Simulation summary

compound & space group & case & theory & remark & result & measured \\
\hline
RhIr2 & P-3m1 & - & PBEsol & - & N(E) within ~0.2 eV of E$_F$ 0.974 states/eV per atom; mean Fermi speed 6.347 10⁵ m/s; orientationally averaged unscreened plasma frequency 9.615 eV; ab-plane unscreened plasma frequency 9.844 eV; c-axis Drude plasma frequency 9.138 eV; (ρλ)_avg over directions 4.013 10⁻¹⁶ Ω m² & - \\
Ga1 In3 P2 Sb2 & C2/m, no. 12 & - & r²SCAN & - & mass per unit volume 6.391 g cm⁻³; mean NN distance 2.737 angstrom; unit cell dimension a 13.65 angstrom; length of lattice vector b 3.911 angstrom; c-axis length 7.206 angstrom; interaxial angle β in the conventional cell 103.5 deg & - \\
As2 Nb1 & C2/m, no. 12 & biaxially strained by +1.5% in the (001) plane, cell otherwise fixed & PBEsol & without LO-TO splitting & highest Γ-point phonon frequency 280 cm-1 & unstrained As2 Nb1 (monoclinic, C2/m): highest zone-centre phonon = 300 cm⁻¹ (single crystal, 10 K, polarized Raman scattering) \\
Hg1 I6 Rh1 Tl1 & P312, no. 149 & - & PBEsol & - & ΔE$_f$ -0.5 eV per atom & - \\
CoZnSi & P21/m & - & r2SCAN-L & doubtful: it includes the strain energy of another functional's geometry & ΔE$_f$ -0.2 eV per atom & - \\
InAl4P5 & Cm & - & r²SCAN & - & average ε$_∞$ 7.730; orientationally averaged refractive index in the long-wavelength limit 2.780 & - \\
YGaSi2 & P4/mmm & on the lattice of YGaAl2 & r²SCAN & doubtful & mean Fermi speed 7.537 10⁵ m/s & - \\
Fe6Al3VSi2 & Cmmm & - & PET-OMat-S (machine-learned potential) & - & minimum optical phonon frequency ω$_{min}$ at the Γ point (imaginary modes negative) 182.3 cm-1 & - \\
As2 Ba1 Cu4 & Cmmm, no. 65 & - & r²SCAN & - & mean atomic volume 18 Å³/atom & As2 Ba1 Cu4 (R-3m): volume = 18.09 Å³/atom (diffraction) \\
Al3 Nb2 Ta1 Ti3 W3 & Imm2, no. 44 & +2% (001) biaxial strain & r²SCAN & - & minimum optical phonon frequency ω$_{min}$ at the Γ point (imaginary modes negative) 73.17 cm-1 & - \\
Al3 In3 N1 P5 & P3m1, no. 156 & under uniaxial strain of +1.5% in the [1$\bar{1}$00] direction, other dimensions fixed & r2SCANh & doubtful & theoretical direct band gap 0.350 eV & - \\
Ba3 O9 Ti1 Zr2 & P$\bar{3}$m1, no. 164 & - & PBEsol & - & elastic stiffness c33 293.6 GPa; elastic stiffness c44 107.3 GPa; Poisson's ratio (Voigt–Reuss–Hill average) 0.247; longitudinal sound velocity v$_l$ (polycrystalline) 6.955 km s⁻¹; shear sound speed (polycrystalline) 4.029 km s⁻¹; Θ$_D$ (elastic) 554.2 K & - \\